DFT (PBE) gives AlGaSnO5 (P2/m) a heat of formation of -2.12 eV/atom.
PET-OMat-S (machine-learned potential) predicts that Fe4CoPd5 (P4/mmm) has a heat of formation of -0.04 eV/atom.
PET-OMat-S (machine-learned potential) predicts that W2CO (Cc) (P = 6 GPa) has an average volume per atom of 11.3 Å^3/atom.
r2SCAN0 predicts that GeHf2O6 (C222) has a calculated minimum vertical band gap of 7.016 eV.
AM05 predicts that Au2O3 (Fdd2) (+2.4% uniaxial strain along [001]) has a me* of 0.98 m_0.
DFT (LDA) predicts that ordered SnS0.5Se1.5 (P3m1) has an average volume per atom of 23.3 Å^3/atom.
PET-OMat-S (machine-learned potential) predicts that InGa2N3 (P6_3mc) has an average volume per atom of 13.2 Å^3/atom.
PET-MAD-S 1.6 (machine-learned potential) predicts that ordered CoGa0.5Al0.5 (P4/mmm) (ε_biax = -1% in the (110) plane) has a lowest Γ-point phonon frequency excluding acoustic modes (imaginary reported as negative) of 197.2 cm^-1.
MACE-MPA-0 (machine-learned potential) predicts that Co4Cu3Al7 (P3m1) (uniaxial [11-20] strain of -1.6%) has an average volume per atom of 12.9 Å^3/atom.
In the lab, SnSSe (alloy, P-3m1) shows a band gap of 1.59 eV (nanostructure, diffuse reflectance). PBE0@PBE gives SnSSe (P3m1) (ε_biax = -2.4% in the (0001) plane) a calculated band-gap energy of 1.55 eV.
DFT (PBEsol) gives BaSrTi2O6 (Cm) (ε_biax = -2% in the (001) plane) a lowest Γ-point phonon frequency excluding acoustic modes (imaginary reported as negative) of 102.0 cm^-1.
PET-OMAD-S (machine-learned potential) predicts that MgAgCu (Imma) (uniaxial [010] strain of -1%) has an elastic strain energy of 0.519 meV per atom and a longitudinal stress in uniaxial tension (+) or compression (−) of -1.037 GPa.
DFT (LDA) predicts that MgCuO2 (P4mm) (remark: doubtful) has an electronic density of states near the Fermi level (within about 0.4 eV) of 0.230 states/eV per atom.
PBE+D3(BJ) predicts that beta-InSe has a Hill-averaged shear modulus GH of 13.82 GPa, a VRH Young's modulus of 35.31 GPa and a total-energy difference E − E_P-6m2 of 1.59 meV per atom.
rev-vdW-DF2 gives Sn3GeO4 (C2/m) an average volume per atom of 17.5 Å^3/atom.
DFT (PBEsol) gives CePd2Si2 (I4/mmm) (ε_biax = -0.8% in the (001) plane) an out-of-plane strain ε⊥ for the (001) orientation of 0.852 %.
MACE-MPA-0 (machine-learned potential) predicts that smithsonite (ZnCO3) (R-3c) (ε_biax = +2.25% in the (0001) plane) has an elastic strain energy of 7.669 meV per atom and a mean in-plane stress σ∥ (positive = tensile) of 5.422 GPa.
DFT (PBEsol) gives Hg2SSe (P63mc) (remark: doubtful) an elastic tensor component C44 of 12.26 GPa, a polycrystalline Poisson's ratio ν (Hill average) of 0.386, a polycrystalline P-wave velocity of 3.059 km s⁻¹, a transverse acoustic velocity vT in polycrystalline form of 1.317 km s⁻¹ and a Debye temperature from elastic constants of 147.1 K.
In the lab, BN (hexagonal, P63/mmc) shows a band gap of 6.4 eV (approximate). hybrid DFT (HSE06) gives wurtzite BN a calculated band-gap energy of 6.54 eV.
In the lab, Li3AsO4 (orthorhombic, Pnma) shows a density of 3.07 g/cm³. DFT (PBEsol) gives Li3AsO4 (I4/mmm) a density ρ of 3.981 g/cm^3, a mean nearest-neighbour distance of 1.906 angstrom, an a-axis lattice constant of 3.975 angstrom, a unit-cell parameter c of 8.433 angstrom and a mean bond length between the As site and its 6 nearest neighbours of 1.908 angstrom.
As measured, Ir (Fm-3m) has a volume of 14.15 Å³/atom (diffraction). DFT (PBEsol) predicts that fcc Ir (Fm-3m) has an average volume per atom of 14.1 Å^3/atom.
PET-OMAD-S (machine-learned potential) predicts that Ba2Sb (Pnma) has a lowest Γ-point phonon frequency excluding acoustic modes (imaginary reported as negative) of 38.45 cm^-1.
DFT (r2SCAN) gives Co4NiSi10 (R-3m) an electronic density of states near the Fermi level (within about 0.4 eV) of 0.275 states/eV per atom.
DFT (PBE) predicts that rutile GeO2 (P4_2/mnm) (ε_biax = +0.8% in the (001) plane) has an elastic strain energy of 0.951 meV per atom and a mean in-plane stress σ∥ (positive = tensile) of 2.338 GPa.
DFT (PBE) gives YSc2InN4 (I-4m2) (ε_biax = +2% in the (001) plane) an out-of-plane strain ε⊥ for the (001) orientation of -1.330 %.
DFT (PBE) predicts that BaSrZr2O6 (P4/mmm) has a me* of 0.51 m_0.
DFT (PBEsol) predicts that a nanosheet of Bi4Sb2S9 has a heat of formation of -0.32 eV/atom.
PBE+D3(BJ) gives Ga4Al4P7As (P3m1) (+1% uniaxial strain along [0001]) a me* of 0.31 m_0.
DFT (r2SCAN) predicts that LiCoHf2F11 (C2/m) has a magnetic moment per atom of 0.20 μ_B/atom.
In experiments on YRh (Pm-3m), the volume is 19.77 Å³/atom (diffraction). SevenNet-l3i5 (machine-learned potential) gives B2 YRh (Pm-3m) an average volume per atom of 20.4 Å^3/atom.
DFT (PBE) gives Fe2GaO4 (Imma) a maximum distance from O to its first-shell neighbors of 2.070 angstrom.
DFT (LDA) predicts that In6P5As (C222) has a heat of formation of -0.22 eV/atom.